Simulation summary

Formula; Symmetry; Case; observed; Functional; Remark; Result
In2Ga3AlP6; Cm; -0.8% biaxial strain in the (100) plane; -; PET-MAD-S 1.6 (machine-learned potential); -; "elastic strain energy 1.332 meV per atom; average in-plane stress (σ_xx + σ_yy)/2 (tensile > 0) -1.240 GPa"
MnS; Cmc21; -; MnS (Fm-3m): ordered moment = 4.54 μB (powder, for Mn, 4.2 K, neutron diffraction); r²SCAN; -; "isotropic shear modulus μ (Hill approximation) 17.48 GPa; Hill-averaged Young's modulus 47.82 GPa; maximum local spin moment 4.140 μ_B; Poisson's ratio ν_H in the Hill approximation 0.368; v_L (polycrystal) 4.974 km/s; aggregate shear-wave velocity V_S 2.276 km/s"
InGaAl2Se6; Cm; +1.2% (001) biaxial strain; -; GLLB-SC; doubtful; orientationally averaged effective hole mass (harmonic average) 0.796 m_0
NaNbSe2; P63/mmc; -; volume = 20.10 Å³/atom (diffraction); PBEsol; -; cell volume per atom 19.9 Å³/atom
SnHgSTe; R3m; -; -; PBEsol; -; cell volume per atom 33.3 Å³/atom
RuTaCN; P6_3mc; -; -; PBEsol; -; calculated energy gap 0.00 eV
monoclinic GaAlO3; C2/m; +2.25% shear strain between [001] and [010]; -; LDA; -; electron effective mass m* 0.34 m_0
WS3; Pm-3m; -2.4% biaxial strain in the (111) plane; -; rev-vdW-DF2; doubtful; wavenumber of the lowest-lying optical phonon at the Brillouin zone centre (negative if imaginary) 62.34 cm⁻¹
TiNiSi2; P4/mmm; -; -; PET-OMat-S (machine-learned potential); -; wavenumber of the lowest-lying optical phonon at the Brillouin zone centre (negative if imaginary) 83.95 cm⁻¹
GeSb2Te4; I-4m2; at 2 GPa; -; PET-OMat-S (machine-learned potential); -; cell volume per atom 31.0 Å³/atom
spinel magnesium cobaltite; -; starting from the Fd-3m phase; -; PBE; -; E_f -1.54 eV/atom
Zn4S3Te; P3m1; -; -; PBEsol+U; -; calculated energy gap 0.29 eV
TaPbSe2; P-6m2; -; a = 3.447, c = 9.353 Å (295 K, powder X-ray diffraction); PBEsol; -; "cell length a 3.422 Å; unit cell dimension c 9.363 Å; calculated density 9.549 g/cm3; mean nearest-neighbor separation 2.691 Å; minimum first-shell distance around Pb 3.022 Å; longest Pb bond length in the first coordination shell 3.022 Å"
K2TaVS6; P4/mmm; -; -; SevenNet-0 (machine-learned potential); -; elastic stiffness constant C44 24.84 GPa
In2Al3N5; R3m; +2% equibiaxial strain in (0001), other strain components zero; -; LDA; -; electron effective mass m* 0.16 m_0
CsAu3Se2; P-3m1; -; -; PBEsol; without LO-TO splitting; highest phonon wavenumber at q = 0 (without LO–TO splitting) 245 cm⁻¹
double perovskite MgLa2TiO6; -; +1.5% (001) biaxial strain; -; PBE; -; calculated energy gap 3.13 eV
Li2Mg; Fd-3m; -; -; MACE-MPA-0 (machine-learned potential); -; E_f -0.01 eV/atom
ZnAg3; Cmmm; -; -; PET-MAD-S 1.6 (machine-learned potential); -; E_f -0.01 eV/atom
Hg4S3Se; P3m1; on the lattice of Cd4S3Se; -; SevenNet-l3i5 (machine-learned potential); -; B_0 54 GPa
TiNbO4; P-4m2; -; -; PBE; -; "calculated density 5.367 g/cm3; mean nearest-neighbor separation 1.964 Å; cell length a 3.481 Å; unit cell dimension c 5.228 Å; Ti-site bond length averaged over the 4 nearest neighbours 1.968 Å"
Mo3Si5C8; P3m1; +2% (10-10) biaxial strain; -; PW91; -; calculated energy gap 0.00 eV
GeBiSbTe4; R3m; -1.5% equibiaxial strain in (0001), other strain components zero; unstrained GeBiSbTe4 (trigonal, R-3m): band gap = 0.2 eV; r2SCAN+rVV10; -; calculated min. direct gap 0.194 eV
MgCdZnS3; P3m1; -; -; PBE; -; electron effective mass m* 0.25 m_0